Calculated properties

Within PBEsol, CuNiSe2 in P3m1 is found to have a volume of 18 Å³ per atom.
MoSe8W3 in Imm2 ((001) in-plane biaxial strain of -1%) was studied in PBE+D3(BJ), where its lattice constant a equals 3.248 Å, its lattice constant b equals 25.28 Å, its lattice constant c equals 5.697 Å, its density equals 9.081 g/cm³, its mean distance to the nearest neighbour equals 2.528 Å and its shortest distance from W to its first shell of neighbours equals 2.528 Å.
Within PBE+D3, F3HK4 in P4/mmm is found to have a theoretical smallest direct gap of 4.154 eV.
bismuth oxyselenide in I4/mmm (at 1.5 gigapascals) was studied in PBE, where its electron effective mass equals 0.16 electron masses. In experiments on Bi2O2Se (tetragonal anti-ThCr2Si2 type, I4/mmm) at ambient pressure, the electron mass is 0.17 m_e (single crystal, in the basal plane, Shubnikov-de Haas).
Within PBEsol, an ultrathin sheet of Al2SSe (+1.5% in-plane biaxial strain) is found to have an electron affinity of 4.1 eV.
Within PBEsol, Co2Ni2PbGe in P3m1 is found to have a volume of 13 Å³ per atom.
Within PET-OMat-S (machine-learned potential), As2Au2In2PSb in Pmm2 is found to have a formation energy of 0.0 eV per atom.
Within PBEsol, AlGaIn2O6 in R3 (remark: doubtful) is found to have a hole mass (harmonic mean over directions) of 1.874 m_e.
Within AM05, ClMn2Sb in P3m1 (remark: doubtful: the cell's symmetry or starting geometry may have kept it from a lower structure) is found to have a magnetic moment of 2.4 μB per atom.
Within r²SCAN, B2 LiMg is found to have a density of states within about 0.2 eV of the Fermi level of 0.391 states/eV per atom and a mean Fermi velocity of 9.910 10⁵ m/s.
MgSnN2 in P3m1 was studied in PET-OMat-S (machine-learned potential), where its shear modulus (Hill average) equals 59.41 GPa, its Young's modulus (Hill average) equals 151.3 GPa, its elastic constant C11 equals 208.0 GPa, its elastic constant C12 equals 81.33 GPa, its elastic constant C13 equals 58.09 GPa and its elastic constant C33 equals 193.7 GPa.
HfO6Pb2Zr in P4/mmm was studied in LDA, where its theoretical smallest direct gap equals 2.344 eV.